[DFT (LDA)] cubic Na2S: volume = 22.0 Å³/atom; vs experiment: volume 23.39 Å³/atom (diffraction)
[PET-OMAD-S (machine-learned potential)] MgO (Fm-3m), under uniaxial strain of +0.8% in the [001] direction: volume = 9.4 Å³/atom; vs experiment: unstrained MgO (Fm-3m): volume 9.34 Å³/atom (296 K, diffraction)
[GW (G₀W₀@PBE)] InAlP2 (P3m1): calculated band gap = 2.13 eV; vs experiment: Al0.5In0.5P (alloy, F-43m): smallest direct gap 2.61 eV (film, 6e+17 carriers per cm³, p-type cladding layer in laser structure, photoreflectance)
[DFT-PBEsol] Zr2VN3 (P-3m1) (remark: doubtful): bulk modulus = 281 GPa